We ran AM05 on PtNi₅Al₆ [Pmmm] and found that its density of states N(E) averaged over approximately EF ± 0.4 eV is 0.424 states/eV per atom.
We ran r2SCAN+SOC on GaAlNSb [Cc] (remark: doubtful) and found that its hole conductivity effective mass (directional harmonic mean) is 1.318 m_0.
When a neutral indium-on-copper antisite (InCu) in LiCuIn₂S₄ [I-4] (40-site supercell) is calculated with DFT (r2SCAN), the average nearest-neighbor outward relaxation at the defect site is 0.524 angstrom and the maximum change in position of a host atom is 0.531 angstrom.
We ran DFT (r2SCAN) on Rh₃Cu [I4/mmm] and found that its length of lattice vector a is 3.744 angstrom and its unit-cell edge length c is 7.554 angstrom.
We ran hybrid DFT (HSE06) on the (100) surface of BaAgBi [P4/nmm] (12.4 Å film) and found that its IP is 3.32 eV.
When Sb substituting for W (site 2 of 3) in V2W3N5 [Cm] (1 in 9) is calculated with vdW-DF3-opt1, the density of states N(E) averaged over approximately EF ± 0.4 eV is 0.273 states/eV per atom.
We ran BEEF-vdW on a neutral vacancy on the cobalt sublattice (VCo) (next to 4 Co and 4 Fe) in FeCo₂ [P4/mmm] (24-site supercell) and found that its density of states N(E) averaged over approximately EF ± 0.4 eV is 0.952 states/eV per atom, its spin polarization around the Fermi energy is -70.76 %, its total spin moment per cell is 47.77 μ_B and its largest local magnetic moment (spin contribution) is 2.769 μ_B.
We ran mBEEF on a neutral vacancy on the molybdenum sublattice (v_Mo) (next to 2 S and 4 Se) in Mo₃VS₆Se₂ [Cm] (24-site supercell) (remark: doubtful: the cell, or its vacuum, may be too small for this result) and found that its density of states N(E) averaged over approximately EF ± 0.4 eV is 0.390 states/eV per atom.
We ran DFT (PBEsol) on the WIr₅Al₄(110) surface [P4/mmm] (4.1-Å-thick slab) and found that its workfunction is 5.02 eV.
When the Ti₅Ru₄Ga(110) surface [P4/mmm] (6.5-Å-thick slab) is calculated with DFT (r2SCAN), the avg. NN distance rNN is 2.584 angstrom, the geometric slab thickness excluding atomic radii is 4.960 angstrom and the shortest interatomic contact is 2.482 angstrom.
When a neutral vacancy on the copper sublattice (VCu) in Cu₂Cr₃SbSe₈ [R-3m] (28 atoms per supercell, pure elements as reference) is calculated with r2SCAN+rVV10 (remark: doubtful: it includes the strain energy of another functional's geometry), the E_f is 0.85 eV.
We ran MS0 on Nb₅Se₄ [I4/m] and found that its theoretical bandgap is 0.00 eV. When Nb5Se4 (I4/m) is measured, the band gap is 0 eV (a metal, no gap).
When the Cs₂KNiF₆(110) surface [Fm-3m] (6.3-Å-thick slab) is calculated with hybrid DFT (HSE06), the net magnetization is 0.10 Bohr magnetons per atom.
When a neutral vacancy on the aluminum sublattice (VAl) in Cs₂NaAlF₆ [Fm-3m] (40-site supercell) is calculated with DFT-LDA, the total spin moment per cell is 3 μ_B and the largest local magnetic moment (spin contribution) is 0.367 μ_B.
When NbMo₂C₃ [P-62c] is calculated with RPA@r2SCAN, the ΔEf is -0.18 eV per atom.
We ran DFT (PBEsol) on a thin (010)-oriented layer of Mn₂GeO₄ (about 14 Å thick, with magnesium in place of the outermost manganese) and found that its density of states N(E) averaged over approximately EF ± 0.2 eV is 0.074 states/eV per atom, its spin polarization around the Fermi energy is 52.80 % and its largest local magnetic moment (spin contribution) is 4.178 μ_B.
We ran r2SCAN+rVV10 on MoTe₂ [P-6m2] and found that its V/N is 26.1 Å3/atom. Experiment gives MoTe2 (P63/mmc) a volume of 24.96 Å³/atom (diffraction).
When a mercury dopant on an indium site (HgIn) (site 1 of 2) in Pd₁₂CuIn₃ [P4/mmm] (1 out of 6) is calculated with r2SCAN-L (remark: doubtful: it includes the strain energy of another functional's geometry), the substitution energy is 1.38 eV.
When Ba₅Ag₂Sn [Fmmm] is calculated with WC, the density of states N(E) averaged over approximately EF ± 0.4 eV is 0.856 states/eV per atom.
We ran DFT (r2SCAN) on an iron dopant on a rhodium site (FeRh) (site 1 of 2) in NbRh [Pmma] (1 out of 12) and found that its density of states N(E) averaged over approximately EF ± 0.4 eV is 0.887 states/eV per atom.
We ran DFT (r2SCAN) on a ruthenium dopant on a tantalum site (RuTa) (6-fold site) in LiSrHTa₂O₇ [Ama2] (x_Ru = 12.5%) and found that its length of lattice vector a is 5.538 angstrom, its unit-cell parameter b is 5.505 angstrom, its unit-cell edge length c is 18.75 angstrom, its doped-site bond distance d_avg, averaged over the 6 nearest neighbours is 1.941 angstrom and its atomic volume change ΔΩ/Ω0 is -0.827 %.
We ran DFT (r2SCAN) on the (11-20) surface of Hf4InC2As [P-6m2] (8.3 Å film) and found that its workfunction is 3.62 eV.
We ran DFT (r2SCAN) on a neutral vacancy on the iodine sublattice (VI) (next to 3 Ge) in a sheet of SrGe₂I₆ (27-site supercell) and found that its electron affinity is 4.27 eV.
We ran DFT (PBEsol) on a chlorine dopant on a selenium site (ClSe) in a sheet of GaSe (1 out of 18) (remark: doubtful) and found that its workfunction is 3.81 eV.